## cubic Co3CdN in Pm-3m, No. 221, treated as non-magnetic
DFT-LDA results
density of states within about 0.4 eV of the Fermi level: 1.311 states/eV per atom

## beta-HGaO2
GGA-PBEsol results
static dielectric constant: 13.6

## cubic perovskite PbTiO3, at 4 GPa
GLLB-SC results
remark: doubtful
electron effective mass: 0.85 m_e

## monoclinic KV2MoO8 in C2/m, No. 12
PBE+U results
volume: 17.3 Å³/atom

## monoclinic Ta5WN3 in Cm, No. 8, -2% (100) biaxial strain
r²SCAN results
density of states within about 0.2 eV of the Fermi level: 0.400 states/eV per atom
energy relative to the unstrained cell: 19.32 meV/atom
mean in-plane stress, positive in tension: -12.14 GPa

## rhombohedral Hf5Al2C3 in R-3m, No. 166, in the unit cell of Ti5Al2C3
r²SCAN results
computed band gap: 0.00 eV

## orthorhombic ordered NiSi0.25Ge0.75 in Pmn21, No. 31
DFT-LDA results
volume: 12.4 Å³/atom

## In3PAs2 in C222
GGA-PBEsol results
energy relative to the I-4m2 order: -0.448 meV/atom

## tetragonal perovskite SrHfO3, -2.25% (001) biaxial strain
DFT-LDA results
computed smallest direct gap: 4.118 eV
lab value: SrHfO3 (Pnma): band gap 6.1 eV (film, spectroscopic ellipsometry)

## BiSbSe2Te, isolated sheet, biaxially strained in plane by +2%
GGA-PBE results
computed band gap: 0.72 eV

## tetragonal ordered AlP0.75As0.25 in I-42m, No. 121
r²SCAN results
formation energy: -0.72 eV/atom

## hexagonal PbZnBiCl in P-6m2, No. 187
rev-vdW-DF2 results
density of states within about 0.2 eV of the Fermi level: 0.272 states/eV per atom

## hexagonal MgAuP in P-62m, No. 189
DFT-LDA results
formation energy: -0.34 eV/atom

## wurtzite AlN in P63mc
GW (G₀W₀@PBE) results
computed band gap: 5.71 eV
lab value: band gap 6.2 eV (wurtzite, 300 K, direct)

## monoclinic ZrPtSe4 in P2/m, No. 10, at 1 GPa
r²SCAN+D3(BJ) results
lattice constant a: 5.950 Å
lattice constant b: 3.748 Å
lattice constant c: 6.117 Å
density: 7.336 g/cm³
mean distance to the nearest neighbour: 2.569 Å
shortest distance from Se to its first shell of neighbours: 2.537 Å

## Ce2SnPbO6 in R3, +2% biaxial strain in the (0001) plane
PET-OMat-S (machine-learned potential) results
remark: doubtful
energy relative to the unstrained cell: 6.499 meV/atom
mean in-plane stress, positive in tension: 2.939 GPa

## tetragonal LiNiH2 in P4/mmm, No. 123, at 10 GPa
r²SCAN results
lattice constant a: 3.138 Å
lattice constant c: 2.594 Å
density: 4.398 g/cm³
mean distance to the nearest neighbour: 1.686 Å
mean distance from the Ni site to its 4 nearest neighbours: 1.569 Å

## rhombohedral Nb4Te3 in R-3m, No. 166, in the unit cell of Bi4Te3
rVV10 results
computed band gap: 0.00 eV

## trigonal HfSn2Se6 in P-3m1, No. 164
HSE results
computed band gap: 1.06 eV

## orthorhombic BaMoO3 in Cmcm, No. 63
GGA-PBEsol results
formation energy: -2.27 eV/atom
lab value: BaMoO3 (Pm-3m): formation enthalpy -1234 kJ/mol

## α-MnAs
PET-OMat-S (machine-learned potential) results
volume: 15.8 Å³/atom
lab value: MnAs (Pnma): volume 16.73 Å³/atom (diffraction)

## cubic AgSn2 in Fm-3m, No. 225
PW91 results
volume: 26.3 Å³/atom

## PbO, isolated sheet
GGA-PBEsol results
computed band gap: 2.58 eV

## monoclinic NbPtSe2Te2 in P2/m, No. 10
rev-vdW-DF2 results
density of states within about 0.2 eV of the Fermi level: 0.709 states/eV per atom